Simulation summary

In the lab, SiO2 (amorphous) shows an electron affinity of 0.9 eV (298 K). According to PBE0@PBE, a (0001)-oriented alpha-quartz SiO2 surface (space group P3_221) (5.5-Å-thick slab) has an electron affinity χ of 3.75 eV.
When bulk SiP (Cmc21) is measured, the band gap is 1.71 eV. According to HSE06@PBE, a sheet of orthorhombic SiP (space group Cmc21) (2 layers) has a theoretical band gap of 2.11 eV.
According to PBEsol, the (110) surface of zinc-blende InSb (space group F-43m) (6.9 Å film) has a specific surface energy of 0.47 J m-2.
According to PBEsol, the (001) surface of Ni (space group Fm-3m) (21.1 Å film) has a net spin moment of 0.63 Bohr magnetons per atom.
At the PBE0@PBE level, the (10-10) surface of Ga5AlN6 (space group P31m) (9.6 Å film) shows an E_vac − E_VBM of 7.15 eV.
At the PBEsol level, the neutral Bi vacancy in R-phase BiFeO3 (30-atom supercell) shows a cell spin magnetic moment of 0.998 μ_B and a maximum local spin moment of 3.588 μ_B.
At the r2SCAN level, a (1 1 0)-oriented TaO2 surface (space group I4_1/amd) (5.7-Å-thick slab) shows a DOS within ~0.2 eV of EF of 0.360 states/eV per atom.
According to PBE+D3(BJ), LiGaI4 (space group P-4m2) has an average volume per atom of 33.8 Å³/atom.
At the LDA level, a (0 0 1)-oriented CrB-type NiB surface (5.9-Å-thick slab) shows a specific surface energy of 3.08 J m-2.
At the PBEsol level, the neutral Co vacancy in 2H delafossite AgCoO2 (32-atom supercell) shows a cell spin magnetic moment of 3 μ_B and a maximum local spin moment of 0.527 μ_B.
In experiments on WMoS2Se2 (alloy, P63/mmc), the optical gap is 1.74 eV (nanostructure, UV-Vis absorbance). According to PBEsol, a sheet of WMoS2Se2 (space group Cm) (1 layer) has a theoretical band gap of 1.52 eV.
According to PET-OMat-S (machine-learned potential), NiCuSi (space group F-43m) has a G_VRH of 12.94 GPa, an isotropic Young's modulus in the Voigt–Reuss–Hill (VRH) scheme of 37.71 GPa, an elastic modulus C11 of 160.0 GPa, an elastic modulus C12 of 139.8 GPa, an elastic modulus C44 of 15.27 GPa and a Voigt-Reuss-Hill Poisson ratio ν_VRH of 0.457.
According to PBEsol, a neutral W vacancy in WN (space group P-3m1) (36-atom cell, W-rich) has a defect formation energy of -0.70 eV.
At the PBE+D3(BJ) level, a neutral Sn-on-Te antisite defect (next to 3 Cd) in CdSnGe2Te2 (space group R3m) (24-atom supercell) shows a DOS within ~0.4 eV of EF of 0.263 states/eV per atom.
According to MACE-MPA-0 (machine-learned potential), the neutral Ge vacancy (next to 2 Ge and 2 Si) in ordered Si0.5Ge0.5 (space group Amm2) (Ge-rich limit, 32-atom supercell under -1.2% (100) biaxial strain ({110} of the parent cubic lattice)) has a defect formation energy of 2.29 eV.
At the PBE level, CsTl3Pb4Br12 (space group Pm) shows a ρ of 5.512 g cm⁻³, a nearest-neighbor distance averaged over all atoms of 3.080 angstrom, a lattice constant a of 10.22 angstrom, a unit-cell edge length b of 4.557 angstrom, a length of lattice vector c of 16.39 angstrom and a β (conventional cell) of 90.87 °.
At the PBEsol level, a (11-20)-oriented ordered PbS0.5Se0.5 surface (space group P3m1) (10.1-Å-thick slab) shows an E_vac − E_VBM of 4.44 eV.
According to PBE, a (111) slab of Nb (t ≈ 10 Å, outermost Nb atoms replaced with Ti) has an E_vac − EF of 3.53 eV.
According to PBE, Al2InGaO6 (space group R3) (remark: doubtful: it includes the strain energy of another functional's geometry) has a ΔE_mix vs. R3c AlGaO3 and R3c AlInO3 of 15.36 meV atom⁻¹.
According to PET-OMAD-S+D3(BJ) (machine-learned potential), a neutral Li interstitial in ordered ZnSe0.5S0.5 (space group P-4m2) ((001) biaxial strain ε = +2%, 32-atom cell, relative to the pure elements) has a defect formation energy of -0.49 eV.
According to AM05, the (001) surface of W2C (space group Pbcn) (7.8 Å film) has a DOS within ~0.2 eV of EF of 0.615 states/eV per atom.
At the PBEsol level, a (0001)-oriented InCu3O2 surface (space group R-3m) (9.8-Å-thick slab) shows a DOS within ~0.2 eV of EF of 0.054 states/eV per atom.
At the r2SCAN level, a neutral O vacancy (4-fold site) in LaYO3 (space group P3m1) (30-atom cell) shows an avg. 1NN radial relaxation around the defect (+ outward, − inward) of -0.001 angstrom and a largest displacement of a host atom of 0.077 angstrom.
At the revPBE level, the neutral O vacancy (site 4 of 8) in HfGeSi2O8 (space group Pmm2) (24-site supercell, all Δμ = 0 relative to the elemental phases) (remark: doubtful: it includes the strain energy of another functional's geometry) shows a defect formation energy of 4.07 eV.